barium lithium osmium oxide (Ba2LiOsO6) (space group Fm-3m), Sr atom occupying a Ba lattice site, 12.5% Sr by DFT-PBEsol => net spin magnetic moment per cell 0.000 μB, largest atomic spin magnetic moment 0.000 μB
molybdenum phosphide (MoP) (space group P3m1), neutral P vacancy, 36-atom cell, P-rich by r²SCAN+rVV10 => defect formation enthalpy ΔH_f 3.4 eV
PdAuSn8 (space group C222), (010) surface, 11.5 Å film by r²SCAN+rVV10 => electron work function 4.2 eV
hafnium tin sulfide (Hf2SnS6) (space group C2/m), two-dimensional structure, 2 layers by r²SCAN+D3(BJ) => energy of cleavage 0.3 J/m²
Ge2Sn (space group P3m1) by DFT-PBE => electronic density of states near the Fermi level (within about 0.4 eV) 0.145 states/eV per atom
Zn2SeS (space group P3m1), (11-20) surface, 3.9 Å film by DFT-PBEsol => electron affinity χ 3.2 eV
yttrium scandium aluminum nitride (YSc2AlN4) (space group R3m), (11-20) slab, 4.8 Å film by DFT-PBE => ionization potential 3.5 eV
Mg2Cd2ZnHg3Te8 (space group Cm) by DFT (r2SCAN) => ρ 5.976 g/cm^3, average nearest-neighbor distance 2.768 Å, lattice constant a 12.93 Å, b 9.184 Å, lattice constant c 9.178 Å, lattice parameter β (conventional cell) 90.03 °
CdZnSe2 (space group R3m) by DFT-PBE => formation enthalpy -0.6 eV per atom
scandium aluminum nitride (ScAlN2) (space group P3m1), (11-20) slab, 6.7 Å film by DFT-PBEsol (remark: doubtful: it includes the strain energy of another functional's geometry) => specific surface energy 1.6 J/m²
InGaAsSb (space group R3m), neutral Sb interstitial, 52-atom cell by DFT (LDA) => largest atomic shift in the host crystal 1.684 Å
SnGeSiN4 (space group P21/m), (010) surface, 6.3 Å film by DFT (r2SCAN) => average nearest-neighbor distance 1.755 Å, separation of the film's two opposite outermost atomic planes 5.202 Å, smallest interatomic separation 1.619 Å
(100) D022 NbPd3 surface (space group I4/mmm), 5.9 Å film by DFT-PBE => average nearest-neighbor distance 2.712 Å, separation of the film's two opposite outermost atomic planes 3.969 Å, smallest interatomic separation 2.674 Å
8H-SiC, P atom occupying a Si lattice site (site 3 of 4), 4.17% P by DFT-PBE => lattice constant a 3.091 Å, lattice constant c 20.20 Å, average bond length at the dopant site (4 nearest neighbors) 1.830 Å, change in average atomic volume -0.509 %
AlSb (space group F-43m) by DFT-PBE => V/N 30 Å3/atom [experiment: volume 28.86 Å³/atom (diffraction)]
In2BrI (space group Amm2), Cl atom occupying a Br lattice site, 1 in 6 by revPBE (remark: doubtful: it relaxed to a cell whose proportions differ from the given one's by over 8%) => substitution energy -0.2 eV
Ti2VPt intermetallic (space group Fm-3m) by RPBE => electronic density of states near the Fermi level (within about 0.4 eV) 0.891 states/eV per atom, spin polarization near E_F -42.19 %, largest atomic spin magnetic moment 0.956 μB
PbGe (space group P3m1), (11-20) surface, 5.8 Å film by AM05 => electron work function 3.7 eV
HfTiSe2Te2 (space group P3m1), P atom occupying a Te lattice site (next to 3 Ti), 1 in 8 by MACE-MPA-0 (machine-learned potential) (remark: doubtful: it includes the strain energy of another functional's geometry) => substitution energy 0.9 eV
Mg2Zn3S5 (space group R3m), (11-20) surface, 7.7 Å film by WC (remark: doubtful: it includes the strain energy of another functional's geometry) => specific surface energy 0.6 J/m²
Al3Ag intermetallic (space group Pm-3m), (111) slab, 4.7 Å film by DFT-PBE => average nearest-neighbor distance 2.876 Å, separation of the film's two opposite outermost atomic planes 2.469 Å, smallest interatomic separation 2.873 Å
Mo2S3Se (space group Cm), sheet, 1 layer by rev-vdW-DF2 => average nearest-neighbor distance 2.427 Å, vertical distance between the top and bottom atoms 3.295 Å, lattice constant a 3.198 Å, b 5.533 Å
KNaBiNbO6 (space group F-43m) by PW91 (remark: doubtful: it includes the strain energy of another functional's geometry) => K2BiNbO6–Na2BiNbO6 mixing energy (Fm-3m endmembers as reference) 1.659 meV per atom
InGaAl2O6 (space group R3), Cd substituting for Ga, 1 in 4 by SevenNet-l3i5 (machine-learned potential) => substitution energy 3.2 eV